First-principles data

Calculations on O6Pb2ScTa in Amm2 with MACE-MPA-0 (machine-learned potential) (remark: without LO-TO splitting) yield a highest-frequency Γ mode without LO–TO splitting of 710 1/cm. Experimentally, O6Pb2ScTa (Fm-3m) has a highest zone-centre phonon of 830 cm⁻¹ (Raman scattering). With PET-OMAD-S+D3(BJ) (machine-learned potential), we obtain for AlLiN4Si2 in I-4 (remark: without LO-TO splitting) a highest-frequency Γ mode without LO–TO splitting of 872 1/cm. Calculations on SiGe in I-4m2 with PBEsol (remark: without LO-TO splitting) yield a highest-frequency Γ mode without LO–TO splitting of 471 1/cm. Experimentally, Si0.5Ge0.5 (diamond-type random alloy, Fd-3m) has a highest zone-centre phonon of 490 cm⁻¹ (film, 300 K, Raman scattering). Calculations on CGe3Si2 in I-4m2 with LDA (remark: without LO-TO splitting) yield a highest-frequency Γ mode without LO–TO splitting of 548 1/cm.